formula & symmetry & method & remark & ΔE$_f$ [eV/atom] & expt. \\
\hline
ScAg2 & I4/mmm & vdW-DF-cx & - & -0.34 & - \\
CsTmCdTe$_3$ & Cmcm, no. 63 & revTPSS & - & -1.10 & - \\
CuSCN & Pbca & BEEF-vdW & - & 0.16 & - \\
LiMgVO$_4$ & Cmcm, no. 63 & hybrid DFT (HSE06) & - & -2.60 & - \\
Zn$_2$In$_2$S$_5$ & R3m, no. 160 & DFT (PBEsol) & - & -0.62 & - \\
CsSmGeSe4 & P212121 & DFT (PBEsol) & - & -1.16 & - \\
clinopyroxene CaFeSi$_2$O$_6$ & - & vdW-DF3-opt2 & - & -2.68 & formation enthalpy = -2839.9 kJ/mol, or -2.9434 eV/atom (hedenbergite, 298 K) \\
disodium octaborate & P2$_1$/c, no. 14 & revPBE & it relaxed far from the starting structure & -2.29 & formation enthalpy = -5902.8 kJ/mol (298 K) \\
BeAlSiO4(OH) & P21/c & vdW-DF-cx & - & -2.66 & formation enthalpy = -2533 kJ/mol (euclase, 298 K) \\
rock-salt niobium mononitride & - & OFR2 & - & -1.14 & NbN (phase not stated): formation enthalpy = -56.2 kcal/mol, or -1.22 eV/atom (298 K) \\
argyrodite-type Ag$_7$AsS$_6$ & - & DFT (r2SCAN) & - & -0.15 & formation enthalpy = -201 kJ/mol (by electromotive force measurements) \\
yttrium hexaboride & Pm-3m, no. 221 & rVV10 & - & -0.40 & - \\